First-principles data

compound	symmetry	expt.	functional	remark	result
LiSb$_{3}$O$_{4}$Cl$_{2}$	No. 38	-	r²SCAN+rVV10	-	volume 16.2 Å³/atom
MgZrBr$_{4}$Cl$_{2}$	No. 5	-	G0W0@r²SCAN	-	calculated band gap by G0W0 to which the spectrum is moved 5.06 eV; calculated band gap by G0W0 5.06 eV
TiS2	P-3m1	TiS2 (C2/m): volume 39.12 Å³/atom (diffraction)	DFT-r2SCAN	-	volume 40.1 Å³/atom
KSnP	No. 156	-	DFT-r2SCAN	-	exfoliation energy 65.5 meV/Å²
La$_{3}$Cu$_{3}$P$_{4}$	No. 220	-	DFT-r2SCAN	-	density 6.15 g/cm³; energy above competing phases 158 meV/atom; cohesive energy 4.70 eV/atom
HfO(ClO2)2	C2221	-	HSE06, on the structure from r²SCAN	-	electronic permittivity in HSE06 2.85
NaTlSe	No. 216	-	DFT-r2SCAN	without LO-TO splitting	highest zone-center phonon 177 cm-1
HoH (holmium monohydride)	No. 131	-	DFT-r2SCAN	-	highest vibration at Γ, without the longitudinal shift 1179 cm⁻¹; lowest optical vibration 105 cm⁻¹; frequency of H with the other atoms held 1051 cm⁻¹